Simulation summary

Calculations on ordered Mg0.5Zn0.5O (C2/m, monoclinic) with DFT (PBE) yield a V/N of 9.9 Å^3/atom. With DFT (r2SCAN), we obtain for BaMgTe2O7 (Ama2) (+1.5% uniaxial strain along [100]) a V/N of 14.2 Å^3/atom. Experiment gives unstrained BaMgTe2O7 (Ama2) a volume of 14.04 Å³/atom (296 K, diffraction). Calculations on ordered Zr0.75Ti0.25N (R-3m, rhombohedral) (-2% (0001) biaxial strain) with PET-OMat-S (machine-learned potential) yield a V/N of 11.3 Å^3/atom. Calculations on Na7CrP4 (Pmn21, orthorhombic) with DFT (PBE) yield a V/N of 21.7 Å^3/atom. Calculations on HfZrSe2Te2 (Pm) (-1.6% uniaxial strain along [001]) with DFT-LDA yield a V/N of 25.6 Å^3/atom. Calculations on Al2AsN (P4/mmm, tetragonal) (uniaxial strain ε = -4.5% along [100]) with PET-MAD-S 1.6 (machine-learned potential) yield a V/N of 13.2 Å^3/atom. Calculations on CaFeF5 (P21/c, monoclinic) with PBE+U yield a V/N of 14.8 Å^3/atom. In experiments on it, the volume is 14.11 Å³/atom (diffraction). Calculations on HfTaMo2 (P4/mmm, tetragonal) with revPBE yield a V/N of 17.9 Å^3/atom. Calculations on RbZn4As3 (P4/mmm) (+0.75% biaxial strain in the (001) plane) with DFT (PBE) yield a V/N of 23.5 Å^3/atom. As measured, unstrained RbZn4As3 (P4/mmm) has a volume of 22.52 Å³/atom (200 K, diffraction). Calculations on ordered MnGa0.6Al0.4 (C2/m, monoclinic) (AFM, alternating (010) planes) with DFT (PBE) yield a V/N of 13.7 Å^3/atom. Calculations on NiPt (R-3m) with DFT (PBE) yield a V/N of 13.6 Å^3/atom. Calculations on Mo2Ag2Cu (I4mm, tetragonal) with EAM (force field) (remark: doubtful: it relaxed to a cell whose proportions differ from the given one's by over 8%) yield a V/N of 16.4 Å^3/atom.